First-principles data

| crystal | space group | system | functional | remark | result | lab value |
|---|---|---|---|---|---|---|
| hexagonal Ag2O | P-3m1 | Hg(Ag) defect, 1 in 18 | LDA | - | electronic density of states near the Fermi level (within about 0.4 eV) 0.522 states/eV per atom | - |
| TiNb2MoN4 | P-6m2 | Sb substituting for Mo, 1 in 4 | PBEsol | - | electronic density of states near the Fermi level (within about 0.4 eV) 0.488 states/eV per atom | - |
| In2PSb | P3m1 | - | PET-OMAD-S (machine-learned potential) | - | bulk elastic modulus 50 GPa | - |
| Cd2ZnTe3 | Imm2 | (100) face, 6.7 Å film | PBE | doubtful: it includes the strain energy of another functional's geometry | surface energy per unit area 0.30 J m-2 | - |
| ordered Hf0.25Zr0.25Ti0.5O2 | P1 | - | MACE-MPA-0+D3(BJ) (machine-learned potential) | - | average volume per atom 10.7 Å3/atom | - |
| In2O3 | Pbcn | (010) face, 8.3 Å film | PBEsol | - | nearest-neighbor distance averaged over all atoms 2.108 Å; film thickness t from the outermost nuclear positions 7.759 Å; minimum atomic pair distance r_min 2.022 Å | - |
| NiIBr | - | two-dimensional crystal | PBE | - | maximum spin magnetic moment on a single atom 1.300 Bohr magnetons | - |
| γ-GaSe | - | two-dimensional crystal, 2 layers | LDA | - | calculated direct band gap 1.455 eV | GaSe (R3m): band gap = 2.3 eV (film, doped, 3 layers, 77 K, Scanning tunnelling spectroscopy) |
| epsilon-Ag3Sn | Pmmn | (100) face, 4.8 Å film | PBEsol | - | nearest-neighbor distance averaged over all atoms 2.914 Å; film thickness t from the outermost nuclear positions 2.539 Å; minimum atomic pair distance r_min 2.908 Å | - |
| Ga4AlP5 | I-4 | (100) surface, 8.7 Å film | PBE+D3 | doubtful: it includes the strain energy of another functional's geometry | surface energy per unit area 1.30 J m-2 | - |
| SnSe2 | Fd-3m | (001) surface, 8.3 Å film | PET-OMAD-S (machine-learned potential) | - | surface energy per unit area 0.30 J m-2 | - |
| MgAl | R-3m | (10-10) face, 5.3 Å film | LDA | doubtful: it includes the strain energy of another functional's geometry | surface energy per unit area 0.91 J m-2 | - |
| zinc-blende SnC | F-43m | - | PBE | - | calculated band gap 0.59 eV | - |
| Ta2O5 | Cmmm | Ti(Ta) defect, 1 in 8 | PBE | - | energy of substitution 1.84 eV | - |
| In2BAlN4 | I-4 | - | PBEsol | - | average volume per atom 11.1 Å3/atom | - |
| Co | - | (0001)-oriented film, about 12 Å thick, with Rh for the outermost Co | PBE | - | electronic density of states near the Fermi level (within about 0.2 eV) 1.119 states/eV per atom; spin polarization near the Fermi level -28.04 %; maximum spin magnetic moment on a single atom 1.794 Bohr magnetons | - |